First-principles data

The (11-20) face of GeSeSnTe in R3m (slab thickness = 10.6 Å) was studied in HSE06 hybrid DFT, where its calculated band gap equals 0.89 eV.
Within DFT (PBEsol), S2TiV in Pmc21 is found to have a calculated band gap of 0.00 eV.
A nanosheet of Ga4S2SeTe was studied in SCAN, where its calculated band gap equals 1.77 eV.
GaN6Sc4Y in Cmmm was studied in r2SCAN meta-GGA, where its calculated band gap equals 0.61 eV.
The (001) face of rock-salt vanadium monocarbide in Fm-3m (slab thickness = 4.2 Å) was studied in DFT (PBE), where its calculated band gap equals 0.00 eV. Measurements on bulk VC (NaCl type, Fm-3m) find a band gap of 0 eV (a metal, no gap).
Within PBEsol+D3(BJ), a nanosheet of ordered Mg0.5Zn0.5Cl2 in C2/m (N = 2 layers) is found to have a calculated band gap of 4.52 eV.
A film, in (010) orientation, of CoFe (around 8 Å thick, {110} surface in the parent cubic setting, substitutional Mn on the outermost Fe sites) was studied in DFT (PBE), where its calculated band gap equals 0.00 eV.
Within GW (G0W0@PBE), Cs2ZrF6 in P-3m1 is found to have a calculated band gap of 10.95 eV.
Within r2SCAN meta-GGA, the (11-20) face of AlAsB2Sb2 in P3m1 (slab thickness = 5.7 Å) is found to have a calculated band gap of 0.00 eV.
Within PBEsol0, Mn2NbO7V in Cm is found to have a calculated band gap of 2.52 eV.
Li4Fe4S4TeSe3 in P3m1 was studied in DFT-LDA, where its calculated band gap equals 0.00 eV.
Within LAK, ordered SnS1.25Se0.75 in Pm is found to have a calculated band gap of 1.43 eV. In experiments on SnS1.25Se0.75 (alloy, P-3m1), the optical gap is 1.71 eV (300 K, piezoreflectance).